Simulation summary

Tl<sub>2</sub>UOF<sub>5</sub> (I4mm, no. 107) | HSE06 hybrid DFT | computed lowest direct bandgap: 3.89 eV
SrAgSeF (P4/nmm, no. 129) | GW (G0W0@r²SCAN) | computed lowest direct bandgap: 2.42 eV | quasiparticle residue at the top of the valence band: 0.78 | quasi-particle pole strength at the conduction band bottom: 0.81 | computed electronic band gap E<sub>g</sub> with SOC included: 2.34 eV | computed smallest direct gap including spin–orbit coupling (SOC): 2.34 eV
K2InUBr6 (C2/m) | HSE06 hybrid DFT | computed lowest direct bandgap: 2.85 eV
EuNpO4 (C2/c) | HSE06 hybrid DFT | computed lowest direct bandgap: 2.70 eV
SrBiSbO<sub>6</sub> (P-31c, no. 163) | HSE06 hybrid DFT | computed lowest direct bandgap: 3.42 eV | computed electronic band gap E<sub>g</sub> with SOC included: 3.35 eV | computed smallest direct gap including spin–orbit coupling (SOC): 3.44 eV
C14H8AgN5 (C2/c) | r²SCAN+rVV10 | computed lowest direct bandgap: 1.81 eV
SrIn2Cl8 (P2/c) | r²SCAN+rVV10 | computed lowest direct bandgap: 4.00 eV
Sr<sub>2</sub>CaWO<sub>6</sub> (P2<sub>1</sub>/c, no. 14) | r2SCAN meta-GGA | computed lowest direct bandgap: 3.63 eV | computed electronic band gap E<sub>g</sub> with SOC included: 3.54 eV [experimental value: band gap 3.51 eV (double perovskite, powder, optical gap quoted from earlier work)]
SrCaMnTiO<sub>6</sub> (P2<sub>1</sub>, no. 4) | HSE06 hybrid DFT | computed lowest direct bandgap: 2.91 eV
BaCoPuO<sub>5</sub> (C2/c, no. 15) | r²SCAN+U | computed lowest direct bandgap: 1.14 eV | computed electronic band gap E<sub>g</sub> with SOC included: 0.88 eV
Cu<sub>3</sub>P<sub>11</sub> (Cm, no. 8) | r2SCAN meta-GGA | computed lowest direct bandgap: 1.28 eV
Ra<sub>3</sub>Hf<sub>2</sub>O<sub>7</sub> (I4/mmm, no. 139) | HSE06 hybrid DFT | computed lowest direct bandgap: 5.24 eV | computed electronic band gap E<sub>g</sub> with SOC included: 5.05 eV | computed smallest direct gap including spin–orbit coupling (SOC): 5.05 eV
Ti<sub>2</sub>Mn<sub>2</sub>CoIrSi<sub>2</sub> (P-4m2, no. 115) | r2SCAN meta-GGA | computed lowest direct bandgap: 0.25 eV | computed electronic band gap E<sub>g</sub> with SOC included: 0.19 eV
Li<sub>2</sub>MgHgF<sub>8</sub> (Cmmm, no. 65) | HSE06 hybrid DFT | computed lowest direct bandgap: 1.53 eV | computed electronic band gap E<sub>g</sub> with SOC included: 1.44 eV
elpasolite Cs2NaLaF6 (Fm-3m) | HSE06 hybrid DFT | computed lowest direct bandgap: 8.98 eV | computed electronic band gap E<sub>g</sub> with SOC included: 8.72 eV
BaZnO<sub>2</sub> (barium zincate) (Cmcm, no. 63) | HSE06 hybrid DFT | computed lowest direct bandgap: 3.87 eV | computed electronic band gap E<sub>g</sub> with SOC included: 3.87 eV
Ag<sub>2</sub>Mg<sub>3</sub>F<sub>8</sub> (C2/m, no. 12) | r2SCAN meta-GGA | computed lowest direct bandgap: 3.06 eV
Ca<sub>2</sub>MgN<sub>2</sub> (P2<sub>1</sub>/c, no. 14) | HSE06 hybrid DFT | computed lowest direct bandgap: 2.42 eV | computed electronic band gap E<sub>g</sub> with SOC included: 2.42 eV
La3BSe6 (Cmc21) | HSE06 hybrid DFT | computed lowest direct bandgap: 2.28 eV | computed electronic band gap E<sub>g</sub> with SOC included: 2.25 eV
CaAtCl (C2/m, no. 12) | HSE06 hybrid DFT | computed lowest direct bandgap: 4.47 eV | computed electronic band gap E<sub>g</sub> with SOC included: 3.71 eV | computed smallest direct gap including spin–orbit coupling (SOC): 3.71 eV
NaFe<sub>2</sub>(SO<sub>3</sub>)<sub>2</sub>(OH)·H<sub>2</sub>O (P-1, no. 2) | HSE06 hybrid DFT | computed lowest direct bandgap: 3.80 eV
RbCa2Nb3O10 (P4/mmm) | HSE06 hybrid DFT | computed lowest direct bandgap: 3.53 eV | computed electronic band gap E<sub>g</sub> with SOC included: 3.01 eV
Na<sub>2</sub>MnV<sub>2</sub>S<sub>6</sub> (C2/m, no. 12) | HSE06 hybrid DFT | computed lowest direct bandgap: 0.30 eV
Fr<sub>2</sub>HgTe<sub>2</sub> (C2/m, no. 12) | HSE06 hybrid DFT | computed lowest direct bandgap: 2.37 eV | computed electronic band gap E<sub>g</sub> with SOC included: 1.97 eV | computed smallest direct gap including spin–orbit coupling (SOC): 2.21 eV